Simulation summary

1. MgAuIn (F-43m), (110) surface, 4.5 Å film: r2SCAN+SOC calculated band gap E_g 0.0 eV
2. Ni₃Bi₂Te₂, slab cut parallel to the (001) plane, about 12 Å thick (on the ordered crystal's own axes), with As for the outermost Bi: HSE06 calculated band gap E_g 0.0 eV
3. Ti₂RuCoSi₂ (Pmn2₁), (100)-oriented surface, 5.7 Å film: PBEsol calculated band gap E_g 0.0 eV
4. TiTa₂Si₆ (C222): PBEsol+DMFT calculated band gap E_g 0.0 eV
5. ScAgTe2 (R3m), (11-20) surface, 8.4 Å film: HSE06 calculated band gap E_g 1.8 eV
6. CaCuAl (I4/mmm), (100)-oriented surface, 4.3 Å film: MS0 calculated band gap E_g 0.0 eV
7. SrCaMg₈Ge₆ (I4/mmm): HSE03 calculated band gap E_g 0.0 eV
8. Pt₂ZnAu (C2/c): HSE06 calculated band gap E_g 0.0 eV
9. V₄Mo, slab cut parallel to the (0001) plane, about 9 Å thick ({111} on the underlying cubic axes), with Nb for the outermost V: HSEsol calculated band gap E_g 0.0 eV
10. SrGa₆ (P4/nbm), (101)-oriented surface, 7.2 Å film: HSE06 calculated band gap E_g 0.0 eV
11. lithium oxide (Li₂O) (P4₂/mnm), (100)-oriented surface, 10.7 Å film: HSE06 calculated band gap E_g 3.3 eV [experiment: bulk Li2O (Fm-3m): band gap = 8.0 eV]
12. LiSrZnF6 (P312), (11-20) surface, 5.1 Å film: HSE06 calculated band gap E_g 0.0 eV